Q: What does DFT-LDA give for InGa3Se2S2 (P3m1)?
A: The calculated maximum gap around the Fermi energy is 0.715 eV and the calculated energy separation between the highest filled and lowest empty states is 0.715 eV.

Q: What does PBE+D3 give for a two-dimensional crystal of ordered AlTe<sub>0.5</sub>Se<sub>0.5</sub>?
A: The calculated maximum gap around the Fermi energy is 1.746 eV and the calculated energy separation between the highest filled and lowest empty states is 1.746 eV.

Task: estimate the DFT-LDA result for β-GaS (P63/mmc).
Answer: calculated maximum gap around the Fermi energy 1.505 eV and calculated energy separation between the highest filled and lowest empty states 1.505 eV
In experiments on it, the band gap is 2.5 eV.

Q: What does DFT (PBEsol) give for ordered Mg<sub>0.25</sub>Zn<sub>0.75</sub>O (R3m, No. 160)?
A: The calculated maximum gap around the Fermi energy is 0.963 eV and the calculated energy separation between the highest filled and lowest empty states is 0.963 eV.
Experimentally, Mg0.25Zn0.75O (alloy, wurtzite, P63mc) has a band gap of 3.8 eV (film, 300 K, optical absorption).

Q: What does PBE+D3(BJ) give for SnGeSiN4 (Pm)?
A: The calculated maximum gap around the Fermi energy is 1.609 eV and the calculated energy separation between the highest filled and lowest empty states is 1.609 eV.

Q: What does HSEsol give for a neutral vacant H site (VH) (next to 1 Ca, 1 H and 2 Mg) in CaMg<sub>3</sub>H<sub>8</sub> (Immm, No. 71) (supercell size: 24 atoms)?
A: The calculated maximum gap around the Fermi energy is 2.322 eV, the calculated energy separation between the highest filled and lowest empty states is 0.692 eV, the total spin magnetic moment of the cell is 1 Bohr magnetons and the highest spin magnetic moment among all atomic sites is 0.139 Bohr magnetons.

Q: What does DFT (PBEsol) give for ordered Mg<sub>0.2</sub>Zn<sub>0.8</sub>O (Cm, No. 8)?
A: The calculated maximum gap around the Fermi energy is 1.038 eV and the calculated energy separation between the highest filled and lowest empty states is 1.038 eV.
In the lab, Mg0.2Zn0.8O (alloy, wurtzite, P63mc) shows an optical gap of 3.75 eV (film, 300 K, nominal composition, Mg fraction 0.1725 by EDX, Tauc plot of absorption).

Task: estimate the DFT-LDA result for In on the Zn site (InZn) in ZnGaAlO<sub>4</sub> (Imma, No. 74) (1 of 4 replaced).
Answer: calculated maximum gap around the Fermi energy 2.522 eV and calculated energy separation between the highest filled and lowest empty states 0.000 eV